compound & symmetry & case & method & calculated band gap [eV] & observed \\
\hline
corundum-type indium(III) oxide & No. 167 & (0001) surface, 12.1 Å film & HSE06@PBE & 2.68 & bulk In2O3 (rhombohedral (corundum-type), from the matched diffraction card and hexagonal indexing, R-3c): optical gap 3.08 eV (powder, UV-visible absorption) \\
β-sodium disulfide & - & (11$\bar{2}$0) surface, 11.1 Å film & DFT-PBE & 1.25 & - \\
tetradymite (Bi$_{2}$Te$_{2}$S) & - & sheet, 2 layers & DFT (LDA) & 0.56 & bulk Bi2Te2S (R-3m): band gap 0.22 eV (polycrystal, from the Seebeck coefficient against temperature) \\
monoclinic BiSbTe$_{3}$ & No. 8 & sheet, 2 layers & HSE06@PBE & 0.70 & - \\
orthorhombic Ga$_{3}$PAs$_{2}$ & No. 44 & - & HSE06@PBE & 1.72 & - \\
rhombohedral MgZnSn$_{2}$O$_{6}$ & No. 146 & - & HSE06@PBE & 3.76 & - \\
orthorhombic WTiO$_{4}$ & No. 65 & (0 1 0) surface, 13.7 Å film & DFT (LDA) & 0.00 & - \\
rhombohedral TiTaC$_{2}$ & No. 166 & (11$\bar{2}$0) surface, 6.2 Å film & DFT-r2SCAN & 0.00 & - \\